Simulation summary

Task: estimate the r2SCAN meta-GGA result for tetragonal Pd₂LuSi₂ (#139).
Answer: phonon-limited resistivity at 300 K along the best direction in r2SCAN 9.47 μΩ cm, ratio of the highest to the lowest resistivity by direction in r2SCAN 2.38, phonon-limited resistivity at 77 K by Ziman's formula in r2SCAN 2.64 μΩ cm, rise of the phonon-limited resistivity with temperature at 300 K in r2SCAN 0.37 % per K, Drude lifetime of the electrons at 300 K 10.0 fs and plasma energy in r2SCAN 5.63 eV

Task: estimate the r²SCAN+rVV10 result for trigonal ScCuS₂ (#156).
Answer: density 4.00 g/cm³, energy above competing phases -30 meV/atom and cohesive energy 5.13 eV/atom

Q: What does r²SCAN+rVV10 give for orthorhombic CaBr₂·H₂O (#44)?
A: The magnetic moment is 0.00 μB per atom.

Q: What does r²SCAN+rVV10 give for monoclinic La₆Ge₂I₅Br₂ (#12)?
A: The volume is 36.5 Å³ per atom.

Q: What does r²SCAN+rVV10 give for tetragonal LaTeCl (#129)?
A: The density is 5.89 g/cm³, the energy above competing phases is -24 meV/atom and the cohesive energy is 5.05 eV/atom.

Q: What does r2SCAN meta-GGA give for SrZnH4 (Cmc21)?
A: The volume is 11.5 Å³ per atom.

Task: estimate the r²SCAN+rVV10 result for KAuSe2 (P4/mbm).
Answer: static dielectric constant 9.9

Task: estimate the r²SCAN, of the electrons alone, at long wavelengths result for monoclinic Zn₂TeO₃Cl₂ (#11).
Answer: birefringence 0.152 and refractive index 1.956

Task: estimate the DFT (PBEsol) result for tetragonal NiSrBN (#129).
Answer: phonon-limited resistivity at 300 K 109.4 μΩ cm

Q: What does a learned potential, harmonic, on a structure that the potential relaxed and DFT didn't give for monoclinic Pb₃Cs₄F₁₀ (#7)?
A: The lowest optical phonon at Γ (negative if imaginary) by a learned potential is 16 cm⁻¹, the highest phonon at Γ without the LO shift by a learned potential is 420 cm⁻¹, the lowest phonon among the waves that double the cell (negative if imaginary) by a learned potential is 1 cm⁻¹, the most imaginary phonon (negative, or 0 if there is none) by a learned potential is 0 cm⁻¹, the top of the phonon spectrum by a learned potential is 420 cm⁻¹ and the mean phonon frequency by a learned potential is 135 cm⁻¹.

Q: What does r²SCAN+rVV10 give for LiLaSiS4 (Ama2)?
A: The density-of-states mass of the electrons is 1.13 mₑ, the electron mass in the lightest direction is 0.89 mₑ, the electron mass in the heaviest direction is 2.12 mₑ, the electrons' distance to the next band at their edge is 0.48 eV, the density-of-states mass of the holes is 1.45 mₑ and the hole mass in the lightest direction is 1.08 mₑ.

Task: estimate the r2SCAN meta-GGA result for cubic Au₄CeSi₁₂ (#204).
Answer: density 6.90 g/cm³, energy above competing phases 96 meV/atom, cohesive energy 4.45 eV/atom and states at Fermi level 0.15 per eV per atom

Task: estimate the r2SCAN meta-GGA result for tetragonal IrTa (#141).
Answer: root-mean-square Fermi velocity 5.56 10⁵ m/s

Q: What does HSE06 hybrid DFT give for monoclinic SnYSbO₆ (#14)?
A: The magnetic moment is 0.00 μB per atom.

Task: estimate the r²SCANh result for orthorhombic IrPS (#31).
Answer: band gap by r2SCANh 1.94 eV

Q: What does DFT (PBEsol) give for hexagonal In₃Cu₂Ba (#191)?
A: The phonon-limited resistivity at 300 K along the best direction is 14.57 μΩ cm, the ratio of the highest to the lowest resistivity by direction is 1.26, the phonon-limited resistivity at 77 K by Ziman's formula is 3.57 μΩ cm, the rise of the phonon-limited resistivity with temperature at 300 K is 0.34 % per K, the Drude lifetime of the electrons at 300 K is 9.9 fs and the plasma energy in PBEsol is 5.39 eV.

Task: estimate the r2SCAN meta-GGA result for orthorhombic TlSeH (#36).
Answer: density 6.30 g/cm³, energy above competing phases 27 meV/atom and cohesive energy 2.54 eV/atom

Q: What does r2SCAN meta-GGA give for monoclinic MoTi₃Y₂O₁₂ (#4)?
A: The density is 4.92 g/cm³, the energy above competing phases is 1 meV/atom and the cohesive energy is 6.73 eV/atom.

Q: What does r²SCAN+rVV10 give for ZrSb (P63/mmc)?
A: The volume is 25.3 Å³ per atom.

Q: What does scattering in proportion to the density of states in r²SCAN with spin-orbit coupling give for rhombohedral Ca₂AsI (#166) (temperature: 300, doping: 19)?
A: The Seebeck coefficient with 10¹⁹ electrons per cm³ at 300 K, with scattering in proportion to the density of states is -256 μV/K and the Seebeck coefficient with 10¹⁹ holes per cm³ at 300 K, with scattering in proportion to the density of states is 193 μV/K.

Q: What does r²SCAN+rVV10 give for anorpiment (As₂S₃) (#2)?
A: The formation energy is -0.17 eV per atom.
As measured, As2S3 (α, orpiment, P21/c) has a formation enthalpy of -85.8 kJ/mol (298.15 K).

Task: estimate the r2SCAN meta-GGA result for TlClO3 (R3m).
Answer: density 5.59 g/cm³, energy above competing phases 174 meV/atom and cohesive energy 2.72 eV/atom
Experiment gives it a density of 5.5 g/cm³ (trigonal).

Task: estimate the r²SCAN+rVV10 result for trigonal Bi₂YNa₃ (#164).
Answer: density-of-states mass of the electrons 2.44 mₑ, electron mass in the lightest direction 0.40 mₑ, electron mass in the heaviest direction 3.11 mₑ, electrons' distance to the next band at their edge 1.16 eV, density-of-states mass of the holes 1.29 mₑ and hole mass in the lightest direction 0.13 mₑ

Task: estimate the r²SCAN+rVV10 result for rhombohedral FeO₂H (#160).
Answer: formation energy -1.42 eV per atom
In the lab, FeO2H (Pnma) shows a formation enthalpy of -560.8 kJ/mol (powder, 298.15 K, acid-solution calorimetry).

Q: What does r2SCAN meta-GGA give for cubic Ni₁₆Hf₆Si₇ (#225)?
A: The magnetic moment is 0.00 μB per atom.

Q: What does r²SCAN+rVV10 give for 2H-PbI2 (P-3m1)?
A: The density-of-states mass of the electrons is 0.45 mₑ, the electron mass in the lightest direction is 0.27 mₑ, the electron mass in the heaviest direction is 1.56 mₑ, the electrons' distance to the next band at their edge is 0.88 eV, the density-of-states mass of the holes is 1.15 mₑ and the hole mass in the lightest direction is 0.88 mₑ.

Q: What does r2SCAN meta-GGA give for orthorhombic AgRb₃O₂ (#72)?
A: The density is 4.59 g/cm³, the energy above competing phases is 53 meV/atom and the cohesive energy is 2.76 eV/atom.

Task: estimate the r2SCAN meta-GGA result for KNa2Al3F12 (C2).
Answer: density 2.59 g/cm³, energy above competing phases 50 meV/atom and cohesive energy 4.93 eV/atom

Q: What does r²SCAN+rVV10 give for hexagonal CsSb₄O₆Cl (#191)?
A: The density is 4.59 g/cm³, the energy above competing phases is 76 meV/atom and the cohesive energy is 4.05 eV/atom.

Q: What does isotropic Eliashberg theory in PBEsol give for monoclinic ordered BaGa₁.₅Al₀.₅ (#8)?
A: The superconducting temperature by isotropic Eliashberg theory is 0.0 K.

Task: estimate the r2SCAN meta-GGA result for ZrO2 (Pbcm).
Answer: volume 11.1 Å³ per atom
In the lab, ZrO2 (P21/c) shows a volume of 11.73 Å³/atom (298 K, diffraction).

Task: estimate the r²SCAN, harmonic result for orthorhombic MgSrF₄ (#36).
Answer: lowest optical phonon at Γ (negative if imaginary) by r2SCAN 61 cm⁻¹, highest phonon at Γ without the LO shift by r2SCAN 518 cm⁻¹, lowest phonon among the waves that double the cell (negative if imaginary) by r2SCAN -16 cm⁻¹, most imaginary phonon (negative, or 0 if there is none) by r2SCAN -16 cm⁻¹ and top of the phonon spectrum by r2SCAN 574 cm⁻¹